DFT results

ZnNiPCl (space group I-4m2)
functional: DFT (LDA)
density of states within about 0.2 eV of the Fermi level: 0.570 states/eV per atom

VWS2Se2 (space group P3m1), on the lattice of TaWS2Se2
functional: r²SCAN+rVV10
density of states within about 0.2 eV of the Fermi level: 0.120 states/eV per atom
spin polarisation near the Fermi level: 13.83 %
largest spin moment on one atom: 1.139 μB

PbHg3SeTe3 (space group P4/mmm)
functional: DFT-PBEsol
remark: doubtful
density of states within about 0.2 eV of the Fermi level: 0.478 states/eV per atom

PtNi3Ga4 (space group R3), +1% biaxial strain in the (0001) plane
functional: DFT-PBE
density of states within about 0.2 eV of the Fermi level: 0.333 states/eV per atom
energy relative to the unstrained cell: 1.435 meV/atom
mean in-plane stress, positive in tension: 1.894 GPa

ordered CuS0.75Se0.25 (space group P3m1)
functional: MS2
density of states within about 0.2 eV of the Fermi level: 0.829 states/eV per atom

Sn5C3Ge2 (space group Imm2)
functional: DFT (LDA)
remark: doubtful
density of states within about 0.2 eV of the Fermi level: 0.062 states/eV per atom

Cu2NiPbS4 (space group I-4)
functional: DFT (LDA)
density of states within about 0.2 eV of the Fermi level: 0.672 states/eV per atom

TiNiGeSi (space group Pmn21)
functional: LAK
density of states within about 0.2 eV of the Fermi level: 0.284 states/eV per atom

cubic SnP
functional: DFT-PBEsol
density of states within about 0.2 eV of the Fermi level: 0.324 states/eV per atom
mean Fermi velocity: 13.88 10⁵ m/s

TiNbC2 (space group P4/mmm)
functional: DFT-PBE
density of states within about 0.2 eV of the Fermi level: 0.324 states/eV per atom
mean Fermi velocity: 6.217 10⁵ m/s

ordered Zr0.25Ti0.75Si (space group Pmm2)
functional: WC
density of states within about 0.2 eV of the Fermi level: 0.493 states/eV per atom

AgAuCd2Bi2 (space group R3m), -0.5% biaxial strain in the (0001) plane
functional: DFT-PBE
density of states within about 0.2 eV of the Fermi level: 0.366 states/eV per atom
energy relative to the unstrained cell: 0.279 meV/atom
mean in-plane stress, positive in tension: -0.286 GPa

CoNiGe4 (space group R-3m), on the lattice of RuNiGe4
functional: DFT-PBEsol
density of states within about 0.2 eV of the Fermi level: 0.409 states/eV per atom

ThZn2 (space group P6/mmm)
functional: DFT-PBEsol
density of states within about 0.2 eV of the Fermi level: 0.969 states/eV per atom
mean Fermi velocity: 3.641 10⁵ m/s

Sc2ZnPb (space group P4/mmm)
functional: TPSS
density of states within about 0.2 eV of the Fermi level: 0.629 states/eV per atom
mean Fermi velocity: 3.176 10⁵ m/s

rock-salt HfN
functional: SCAN
density of states within about 0.2 eV of the Fermi level: 0.291 states/eV per atom
mean Fermi velocity: 11.34 10⁵ m/s
shear modulus (Hill average): 165.8 GPa
Young's modulus (Hill average): 418.4 GPa
elastic constant C11: 637.7 GPa
elastic constant C12: 120.2 GPa
experiment: shear modulus = 202 GPa (cubic), Young's modulus = 420 GPa (ceramic, 298 K, stoichiometric, porosity unknown), C11 = 679 GPa (rock salt), C12 = 119 GPa (295 K, neutron scattering)

AgCu2Sn (space group Amm2)
functional: DFT-PBEsol
density of states within about 0.2 eV of the Fermi level: 0.261 states/eV per atom

ordered Ta0.4Nb0.6N (space group Cm), +2% biaxial strain in the (001) plane
functional: DFT-PBE
density of states within about 0.2 eV of the Fermi level: 0.067 states/eV per atom
energy relative to the unstrained cell: 17.91 meV/atom
mean in-plane stress, positive in tension: 12.84 GPa

ordered W0.5Mo0.5N (space group Pmm2), -1.5% uniaxial strain along [100]
functional: vdW-DF-cx
density of states within about 0.2 eV of the Fermi level: 0.517 states/eV per atom
mean Fermi velocity: 5.568 10⁵ m/s
energy relative to the unstrained cell: 4.141 meV/atom
uniaxial stress, positive in tension: -8.941 GPa

WGeSi (space group I4mm), +0.75% biaxial strain in the (001) plane
functional: LAK
density of states within about 0.2 eV of the Fermi level: 0.081 states/eV per atom
energy relative to the unstrained cell: 2.328 meV/atom
mean in-plane stress, positive in tension: 3.505 GPa

HfTiNbN3 (space group I4mm)
functional: DFT-PBE
density of states within about 0.2 eV of the Fermi level: 0.383 states/eV per atom

TiMoCN (space group P3m1), on the lattice of ZrMoCN
functional: DFT (LDA)
density of states within about 0.2 eV of the Fermi level: 0.931 states/eV per atom
mean Fermi velocity: 2.345 10⁵ m/s

B1 CdSe
functional: WC
remark: doubtful
density of states within about 0.2 eV of the Fermi level: 0.201 states/eV per atom

NbO (space group Pm-3m)
functional: AM05
density of states within about 0.2 eV of the Fermi level: 0.378 states/eV per atom
shear modulus (Hill average): 160.3 GPa
Young's modulus (Hill average): 400.0 GPa
elastic constant C11: 589.0 GPa
elastic constant C12: 101.8 GPa
elastic constant C44: 120.4 GPa